Calculated properties

Calculations on Al substituting for Zn (site 2 of 3) in CaSc2Zn9 [C2/m] (1 in 27) with LDA (VWN) yield an electronic DOS in a window of about ±0.4 eV centered on the Fermi energy of 0.602 states/eV per atom.

With SOGGA, we obtain for a Cd_{Al} center (13-fold site) in Ti6Ir7Al16 [#225] (1 in 16) a substitutional energy of 1.75 eV.

Calculations on Zr5RhZn4 [#123] with r2SCAN yield an electronic DOS in a window of about ±0.4 eV centered on the Fermi energy of 0.548 states/eV per atom.

With SCAN, we obtain for Nb substituting for Te in NaMgLaTeO6 [P21/m] (1 in 4) a calculated largest eigenvalue gap in the neighborhood of the Fermi level of 3.830 eV and a calculated ε(lowest unoccupied) − ε(highest occupied) of 0.000 eV.

With r2SCAN, we obtain for a neutral As-on-In antisite (site 4 of 4) in In4Al2P3As3 [P3m1] (48-atom cell) a calculated largest eigenvalue gap in the neighborhood of the Fermi level of 0.431 eV and a calculated ε(lowest unoccupied) − ε(highest occupied) of 0.431 eV.

With BLYP, we obtain for a Sb_{Si} center in reidite (ZrSiO4) (1 in 8) a net spin magnetic moment per cell of 0.999 μB and a maximum spin magnetic moment on a single atom of 0.261 μB.

With r2SCAN, we obtain for a Co_{Zn} center in MgZnSn [#36] (1 in 8) a lattice parameter a of 4.421 Å, a cell length b of 7.674 Å, a unit-cell parameter c of 7.305 Å, a mean dopant–neighbour distance over the 7 closest atoms of 2.599 Å and a ΔV/V (per-atom volumes) of -2.234 %.

Calculations on Pd substituting for Pt (site 2 of 2) in IrPt4Ni5 [P4/mmm] (12.5% Pd) with PBEsol yield a lattice parameter a of 2.669 Å, a unit-cell parameter c of 17.79 Å, a mean dopant–neighbour distance over the 12 closest atoms of 2.628 Å and a ΔV/V (per-atom volumes) of -0.180 %.

With TASK, we obtain for Sr4Si3GeF4 [Pm] a CBM effective mass of 0.28 m₀.

Calculations on Ga8Te5Se2S [#6] with rev-vdW-DF2 yield a CBM effective mass of 0.17 m₀.

Calculations on a Zr_{Nb} center in 1T-NbSe2 (25% Zr) with GFN1-xTB (tight binding) (remark: doubtful: it relaxed to a cell whose proportions differ from the given one's by over 8%) yield an electronic DOS in a window of about ±0.4 eV centered on the Fermi energy of 1.100 states/eV per atom.

With HISS, we obtain for orthorhombic AgGaS2 a calculated band-gap energy of 2.91 eV. Measurements on AgGaS2 (Pna21) find a band gap of 2.7 eV (nanostructure, 295 K, optical absorption).